Calculated properties

Calculations on Ga3AgAs2Se2 (P-4m2) with PBEsol yield a formation energy of -0.3 eV per atom. Calculations on SbAlF6 (R-3) with HSE06 yield a lowest zone-center optical phonon frequency (negative if imaginary) of 72.50 1/cm. With PET-MAD-S 1.6 (machine-learned potential), we obtain for Hf4RhGa intermetallic (P4/mmm) a volume of 19 Å^3/atom. Experiment gives CdS (F-43m) a volume of 24.81 Å³/atom (diffraction). With r²SCAN+D3(BJ), we obtain for CdS (cadmium(II) sulfide) (C2) (remark: doubtful) a volume of 20 Å^3/atom.